Computed values

When unstrained CaO (Fm-3m) is measured, the refractive index is 1.837 (at 600 nm). When unstrained CaO (NaCl type, Fm-3m) is measured, the electronic permittivity is 3.28. rock-salt CaO (space group Fm-3m) (applied [110]–[001] shear of +3.6%) was studied in r2SCAN, where its lowest Γ-point phonon frequency excluding acoustic modes (imaginary reported as negative) equals 281.0 cm⁻¹, its average electronic part of the relative permittivity equals 3.526 and its direction-averaged n(0) equals 1.878.
Within HSEsol, cubic Li2IrSb (lithium iridium antimonide) (space group F-43m) (remark: without LO-TO splitting) is found to have a top zone-centre optical mode of 409 cm⁻¹.
monoclinic NaLa2RbTe4 (sodium lanthanum rubidium telluride) (space group P2/m) was studied in HSE06 (remark: without LO-TO splitting), where its top zone-centre optical mode equals 151 cm⁻¹.
Within HISS, hexagonal SrCu3Si2 (strontium copper silicide) (space group P6/mmm) (constrained to the SrPt3Si2 lattice) is found to have a DOS near E_F (about ±0.2 eV) of 0.394 states/eV per atom.
orthorhombic CGe7 (space group Pmm2) was studied in PET-OMat-S (machine-learned potential), where its modulus of rigidity (Hill average) equals 49.11 GPa, its Hill-averaged Young's modulus equals 119.0 GPa, its Hill-averaged Poisson ratio equals 0.212, its Vickers hardness (empirical model) equals 7.416 GPa, its polycrystalline P-wave velocity equals 5.040 km/s and its polycrystalline shear wave velocity equals 3.048 km/s.
Within PBEsol, tetragonal LaAg5F8 (lanthanum silver fluoride) (space group I-4m2) is found to have a bulk modulus K of 73 GPa.
tetragonal intermetallic Fe3Ir4Ga (space group P4/mmm) was studied in PBEsol, where its calculated band-gap energy equals 0.0 eV.
Within HSE06, trigonal InAl3Sb2P2 (space group P3m1) (uniaxial [1-100] strain of +1%) is found to have a calculated lowest direct bandgap of 0.746 eV, an elastic strain energy of 0.781 meV atom⁻¹ and an applied uniaxial stress (σ > 0 for tension) of 0.963 GPa.
orthorhombic intermetallic CrNi5 (space group Cmmm) was studied in HSE06 (remark: doubtful: the run may have ended in a false, metastable or unconverged electronic or spin state; without LO-TO splitting), where its top zone-centre optical mode equals 306 cm⁻¹.
Within BLYP, PtNi2Si4 (space group R-3m) is found to have a heat of formation of -0.3 eV per atom.
Within EAM (force field), MgAg2Al2 (space group C2/m) (at 4.5 GPa) (remark: doubtful: it relaxed to a cell whose proportions differ from the given one's by over 8%) is found to have a volume per atom of 17 Å³/atom.
Within r2SCAN+D3(BJ), orthorhombic YScO3 (yttrium scandium oxide) (space group Imma) is found to have a lowest Γ-point phonon frequency excluding acoustic modes (imaginary reported as negative) of -103.1 cm⁻¹, an average electronic part of the relative permittivity of 4.349 and a direction-averaged n(0) of 2.085.
monoclinic intermetallic Co2Fe (space group C2/c) was studied in PBEsol (remark: without LO-TO splitting), where its top zone-centre optical mode equals 309 cm⁻¹.
tetragonal In2Al3As5 (indium aluminum arsenide) (space group I-4m2) was studied in LDA, where its volume per atom equals 24 Å³/atom.
Within HSE06, triclinic ZnCd5S4Te2 (space group P1) is found to have a mean bond length at the Cd site for 4-fold coordination of 2.649 angstrom.
hexagonal Ba3Ca3Sr2Ta4O18 (space group P-6) was studied in r2SCAN (remark: doubtful), where its hole effective mass m_h* harmonically averaged over directions equals 4.472 m₀.
Within r2SCAN0, TlPF6 (space group R-3m) is found to have a calculated band-gap energy of 8.3 eV.
orthorhombic TaNb2C2 (tantalum niobium carbide) (space group Immm) was studied in PBEsol, where its resistivity ρ at 300 K equals 15 uOhm cm.
SrMg2ZnGa (space group I4mm) was studied in r2SCAN, where its ρ equals 3.740 g/cm3, its average nearest-neighbor distance equals 2.809 angstrom, its unit-cell parameter a equals 4.544 angstrom, its cell parameter along the c axis equals 11.67 angstrom and its mean distance d_avg of the 5 nearest atoms from the Zn site equals 2.767 angstrom.
Within MGGAC, orthorhombic ScIn2AlN4 (scandium indium aluminum nitride) (space group Amm2) (P = 5 GPa) is found to have a calculated lowest direct bandgap of 2.003 eV.
Within HSE06, trigonal GaAl5SbAs5 (space group P3m1) ((0001) in-plane biaxial strain of -1.5%) is found to have a lowest Γ-point phonon frequency excluding acoustic modes (imaginary reported as negative) of 40.12 cm⁻¹.
Within r2SCAN, tetragonal intermetallic SrCa2Cu (space group P4mm) is found to have a resistivity ρ at 300 K of 21 uOhm cm.
Within optB88-vdW, monoclinic InAl3N3As (space group Pm) is found to have a DOS near E_F (about ±0.2 eV) of 0.065 states/eV per atom.
In experiments on LaPt2 (Fd-3m), the volume is 19.58 Å³/atom (diffraction). cubic Laves phase LaPt2 was studied in PBEsol, where its volume per atom equals 19 Å³/atom.